Computed values

## Ge4SSe3 [#47]
SCAN results
volume per atom: 21.5 Å3/atom

## ZrSi [#65], lattice fixed to that of TiSi
DFT-PBE results
wavenumber of the lowest-lying optical phonon at the Brillouin zone centre (negative if imaginary): 181.3 cm-1

## B20 FeSi
GW (G0W0@PBE) results
remark: doubtful: the step to a band edge, which was taken from another method's bands, may not hold here
computed electronic band gap: 0.20 eV
expt.: band gap 0.07 eV (cubic B20, single crystal, infrared reflectivity)

## CuO, sheet
DFT-PBE results
work function: 4.11 eV

## In2GaAlS6 [#8]
DFT-PBE results
formation enthalpy: -0.66 eV per atom

## NaPbI3 [Pm-3m]
DFT (LDA) results
volume per atom: 45.7 Å3/atom

## ZrTi3Si8 [#21], under uniaxial strain of +2% in the [100] direction
WC results
electronic density of states near the Fermi level (within about 0.4 eV): 0.351 states/eV per atom

## AuCl, nanosheet, under an in-plane biaxial strain of +0.5%
DFT-HSE06 results
computed minimum direct band gap: 3.470 eV

## TiO2 (anatase), under uniaxial strain of +1% in the [110] direction
DFT-PBE results
wavenumber of the lowest-lying optical phonon at the Brillouin zone centre (negative if imaginary): 109.7 cm-1
mean high-frequency relative permittivity: 6.729
mean long-wavelength refractive index: 2.594
expt.: unstrained TiO2 (anatase, I41/amd): electronic permittivity 6.25 (single crystal, from square of refractive index), refractive index 2.52

## Mg3PCl3 [#221]
DFT-PBEsol results
volumetric mass density: 2.501 g/cm³
mean nearest-neighbour distance: 2.594 angstrom
lattice constant a: 5.188 angstrom
average Mg-site bond length (6 nearest neighbors): 2.594 angstrom

## NbW3O8 [#10]
DFT-PBEsol results
formation enthalpy: -2.16 eV per atom

## Ni3Fe [#166], under uniaxial strain of -2.4% in the [0001] direction
DFT-PBE results
total magnetic moment per atom: 1.07 μB per atom
expt.: unstrained Fe0.25Ni0.75 (Pm-3m): saturation moment per atom 1.22 μB (single crystal, 300 K, atomically ordered, volume magnetization)

## IrSb3 [Im-3]
PET-OMat-S (machine-learned potential) results
volume per atom: 25.9 Å3/atom
expt.: volume 24.76 Å³/atom (diffraction)

## Hf2ZrTi2N5 [#44], (100) in-plane biaxial strain of +0.8%
DFT-PBE results
electronic density of states near the Fermi level (within about 0.2 eV): 0.404 states/eV per atom
E(ε) − E(0): 2.268 meV/atom
mean biaxial stress (tension positive): 4.193 GPa

## Ni4GeSi3 [#6], (001) biaxial strain, ε∥ = +1.6%, ε⊥ = 0
DFT-PBE results
computed electronic band gap: 0.00 eV

## Ti3ReS8 [#25], lattice fixed to that of Mo3ReS8
PBE+D3(BJ) results
electronic density of states near the Fermi level (within about 0.4 eV): 0.347 states/eV per atom